First-principles data

WCoPt (#44) (+1% [010] uniaxial strain) was studied in DFT (LDA), where its density of states within about 0.2 eV of the Fermi energy equals 0.782 states/eV per atom, its ⟨vF⟩ equals 4.055 10⁵ m/s, its E(ε) − E(0) equals 0.897 meV per atom and its uniaxial stress (+ tensile, − compressive) equals 2.213 GPa.
InNbO4 (C2/m) was studied in DFT-HSE06, where its calculated band gap equals 5.38 eV.
Within vdW-DF3-opt1, SiC (#187) (+0.5% [11-20] uniaxial strain) is found to have a volume of 13.7 Å^3/atom. Experiment gives unstrained SiC (R3m) a volume of 10.36 Å³/atom (diffraction).
Ba2IBr3 (P-4m2) was studied in PET-OMat-S+D3(BJ) (machine-learned potential), where its ΔHf equals -2.40 eV per atom.
Within mTASK, Ta2Mo2Se5Te3 (#156) is found to have a magnetic moment per atom of 0.16 Bohr magnetons per atom.
Within DFT-HSE06, Ru2NiPdP2 (#115) (remark: doubtful) is found to have a density of states within about 0.4 eV of the Fermi energy of 0.391 states/eV per atom.
Within DFT-PBEsol, Ti5Mo (#65) (at the lattice parameters of V5Mo) is found to have a density of states within about 0.2 eV of the Fermi energy of 1.391 states/eV per atom.
TiPtAl (P63/mmc) (-1.2% uniaxial strain along [11-20]) was studied in EAM (force field) (remark: without LO-TO splitting), where its maximum zone-center phonon frequency (no LO-TO splitting) equals 307 cm⁻¹.
Within DFT-PBEsol, Pt3Cd (#65) is found to have an electrical resistivity at 300 K of 7.0 uOhm cm.
Within DFT-r2SCAN, Cs4TlCl5 (#79) (-1.2% [100] uniaxial strain) is found to have a unit-cell parameter c of 6.965 Å, a density ρ of 3.713 g/cm3, an average distance from each atom to its closest neighbor of 3.280 Å, a shortest Tl–neighbor distance in the first coordination shell of 2.979 Å, a maximum first-shell Tl–neighbour separation r_max of 3.289 Å and a mean transverse strain ε_trans of 0.345 %.
HgSiN2 (#122) was studied in PET-OMAD-S (machine-learned potential), where its volume equals 12.1 Å^3/atom.
Sr2Ca2IBr7 (Cm) was studied in DFT (LDA) (remark: doubtful), where its average electron effective mass equals 0.63 m₀.
CaThI6 (#12) was studied in r2SCAN+D4, where its hole effective mass (harmonic mean over directions) equals 1.292 m₀.
YScNb2O8 (#82) was studied in r2SCAN+D3(BJ)-ATM (remark: doubtful: it includes the strain energy of another functional's geometry), where its ΔHf equals -3.41 eV per atom.
Ag2PbSnS2Se2 (#5) was studied in TPSS, where its hole effective mass (harmonic mean over directions) equals 0.522 m₀.
Within rVV10, MoBr6 (P-31m) (at 3 GPa) is found to have a volume of 26.1 Å^3/atom.